crystal	space group	case	method	remark	result	expt.
tetragonal Fe₃Ni intermetallic	P4/mmm	(210)-oriented surface	DFT-r2SCAN	-	E_surf 2.60 J/m²	-
rhombohedral nickel manganese titanium oxide Ni₅MnTi₂O₁₂	R3	-	r2SCAN+U	-	maximum on-site magnetic moment 2.57 Bohr magnetons; spontaneous magnetization 0.00 T; energy of the lowest non-ferromagnetic order relative to the ferromagnetic state -18 meV per magnetic atom	-
monoclinic titanium niobium vanadium oxide TiNb₆V₄O₁₄	C2/c	-	r2SCAN+U	-	bulk elastic modulus 187 GPa	-
orthorhombic BaWON₂	Pna2₁	(001)-oriented surface	DFT-r2SCAN	may be polar	E_surf 3.83 J/m²	-
orthorhombic GeAsP	Pbam	(010)-oriented surface	DFT-r2SCAN	-	valence band maximum below the vacuum level 5.42 eV	-
hexagonal magnesium hafnium nitride MgHf₃N₄	P6₃/mmc	start: r²SCAN	G0W0@r2SCAN	-	τ_e at 2 eV (G₀W₀) 6.5 fs; G0W0 electron inelastic mean free path at 2 eV 2.9 nm; G0W0 hole lifetime at 2 eV 5.3 fs; G0W0 hole inelastic mean free path at 2 eV 1.8 nm; G0W0 electron inelastic mean free path at 5 eV 1.0 nm	-
Li6Zn2In4Ga8Se12S5	P-3m1	-	an independent-particle absorption spectrum (r2SCAN, shifted to HSE06's gap)	-	theoretical optical absorption edge minus bandgap 0.44 eV; birefringence at a wavelength of 589 nm 0.033; n(589 nm) 2.78	-
orthorhombic nickel tantalum oxide NiTa₂O₆	Pbcn	-	r2SCAN+U	-	modulus of elasticity in shear 84 GPa; elastic modulus 216 GPa	-
orthorhombic MgZnNbO₂F₃	Pmn2₁	temperature: 300	DFT-r2SCAN	-	c-axis lattice thermal conductivity at 300 K from the Boltzmann transport equation with r2SCAN 8.04 W/mK	-
cubic LaPo	Fm3̄m	-	DFT-r2SCAN	-	D_calc 7.87 g cm⁻³; decomposition energy ΔE_d (compound minus competing phases) -61 meV/atom; energy of cohesion 4.54 eV atom⁻¹; DOS(E_F) 0.80 per eV per atom	-
tetragonal LiSr₂AlBi₂H₂	P4̄m2	-	DFT-HSE06	-	V/N 22.6 Å³/atom	-
hexagonal Sc₄Nb₅C₄N₅	P6₃mc	-	DFT-r2SCAN	-	magnetic moment 0.00 μB/atom	-
tetragonal Cs₂PtTe₈Se₈	P4̄b2	-	r2SCAN+rVV10	-	V/N 34.0 Å³/atom	-
B2 ScRu	Pm-3m	-	DFT-r2SCAN	-	heat of formation -0.56 eV atom⁻¹	formation enthalpy = -89 kJ/mol (powder, direct synthesis calorimetry)
NaPt3O6	Cmmm	-	DFT-r2SCAN	the magnetic order is undecided	magnetic moment 0.06 μB/atom	-
monoclinic TaO(AsO₄)	C2	-	DFT-r2SCAN	-	static dielectric constant ε_0 19.0	-